Pt2AgCu3 (space group P4/mmm); GGA-PBEsol (remark: without LO-TO splitting); highest optical phonon frequency at Γ 235 cm^-1
In2Al2P3As (space group R3m), [0001] axis strained by +2%, remaining dimensions unchanged; GFN1-xTB (tight binding); energy relative to the unstrained structure 3.164 meV/atom; stress along the uniaxial loading direction (positive for tension) 2.153 GPa
MgBeAsH (space group P3m1), fixed MgBePH cell; HSE12 (remark: doubtful); calculated minimum vertical band gap 3.737 eV
HfPdGe (space group F-43m); GGA-PBEsol (remark: without LO-TO splitting); highest optical phonon frequency at Γ 207 cm^-1
tetragonal TlInTe2; GGA-PBEsol; cell volume per atom 31.5 A^3/atom; vs expt.: volume = 32.38 Å³/atom (diffraction)
Rb2ZrClI5 (space group I4mm); mBEEF (remark: doubtful); directionally averaged hole effective mass (harmonic mean) 0.898 m_e
Hf4Pt3NiGe4 (space group R3m); GGA-PBEsol; lowest zone-centre optic mode frequency (negative when imaginary) 49.67 cm^-1; κ_l,avg (300 K) 11.30 W m-1 K-1; κ_lat ⊥ c at room temperature 12.67 W m-1 K-1; κ_L,c(300 K) 8.547 W m-1 K-1; orientation-averaged phonon thermal conductivity at room temperature for isotopically pure material 11.47 W m-1 K-1
HfZrB2 (space group Amm2); WC; density of states within about 0.2 eV of the Fermi energy 0.658 states/eV per atom; average v_F 3.663 10⁵ m/s
PdTeIBr (space group P2_1/m); r2SCAN+rVV10 (remark: doubtful: it includes the strain energy of another functional's geometry); formation energy per atom -0.52 eV per atom
Sr6GeO8 (space group Fm-3m); HSE06; calculated minimum vertical band gap 3.333 eV
Sr2CdSe2F2 (space group P-4m2); DD-r2SCANH; calculated VBM–CBM gap 3.83 eV
Ag2In2Sb (space group P-3m1); MACE-MPA-0 (machine-learned potential); formation energy per atom 0.03 eV per atom
Al7P2As3Sb2 (space group R3m), (10-10) plane strained biaxially by +1.5%; GGA-PBEsol; lowest zone-centre optic mode frequency (negative when imaginary) 35.10 cm^-1
K3TeO3F3 (space group R3); MS0; formation energy per atom -2.09 eV per atom
SrSiO3 (space group Pm-3m), -1.6% uniaxial strain along [110]; HSE06+BSE; n(589 nm) with excitonic effects 1.979; vs expt.: unstrained SrSiO3 (monoclinic): refractive index = 1.599 (at 589 nm, smaller of two listed indices)
wolframite-type ScNbO4 (space group P2/c); r²SCAN; lowest zone-centre optic mode frequency (negative when imaginary) 140.1 cm^-1; κ_l,avg (300 K) 8.212 W m-1 K-1; orientation-averaged phonon thermal conductivity at room temperature for isotopically pure material 8.216 W m-1 K-1
La2Y2Pt2O (space group I4/mmm); LDA; cell volume per atom 21.9 A^3/atom
Li4OCl2 (space group I4/mmm); HSE06; calculated minimum vertical band gap 7.112 eV
ZrPt2Cu (space group I4/mmm); GGA-PBEsol (remark: without LO-TO splitting); highest optical phonon frequency at Γ 211 cm^-1
BaHBrCl (space group Pm), (001) plane strained biaxially by +0.5%; HSE06+BSE; n(589 nm) with excitonic effects 1.939
TiMo3S2Se6 (space group P3m1); rVV10; cell volume per atom 20.9 A^3/atom
V6AlSn (space group Pm-3); OFR2 (remark: doubtful: it includes the strain energy of another functional's geometry); formation energy per atom -0.11 eV per atom
MgHfN2 (space group R-3m); TM; cell volume per atom 11.1 A^3/atom
rutile SnO2, (100)-plane biaxial strain: -3.6%, cell clamped out of plane; PET-OMat-S+D3(BJ) (machine-learned potential); lowest zone-centre optic mode frequency (negative when imaginary) 117.3 cm^-1
AgGaSe2O8 (space group C2/m), -3% biaxial strain in the (001) plane; r2SCAN+D3(BJ)-ATM; lowest zone-centre optic mode frequency (negative when imaginary) 50.97 cm^-1; relative permittivity ε_r (electronic contribution, averaged over directions) 3.336; static refractive index n(0) averaged over directions 1.827
IrPt4 (space group I4/m), uniaxial [110] strain of +1%; MACE-MPA-0 (machine-learned potential); cell volume per atom 15.4 A^3/atom
Sr2Ag2PAs (space group P-6m2); TM; cell volume per atom 23.4 A^3/atom
NiYScSiO6 (space group R3); PET-OMat-S (machine-learned potential); compression modulus 163 GPa
WTiZrSnS8 (space group P-1); HSE06 (remark: doubtful: the cell and its end members may not have kept one structure); formation energy referenced to the C2/m phases of WTiSn2S8 and WTiZr2S8 -5.031 meV/atom
Mo2N (space group P6_3/mmc); HSE06; density of states within about 0.2 eV of the Fermi energy 0.522 states/eV per atom
MgZnSSe (space group P6_3mc); PET-OMat-S (machine-learned potential); κ_l,avg (300 K) 11.62 W m-1 K-1; κ_lat ⊥ c at room temperature 13.45 W m-1 K-1; κ_L,c(300 K) 7.959 W m-1 K-1; orientation-averaged phonon thermal conductivity at room temperature for isotopically pure material 12.12 W m-1 K-1
VNb2Mn3 (space group P4/mmm); LDA (remark: doubtful: it includes the strain energy of another functional's geometry); formation energy per atom -0.13 eV per atom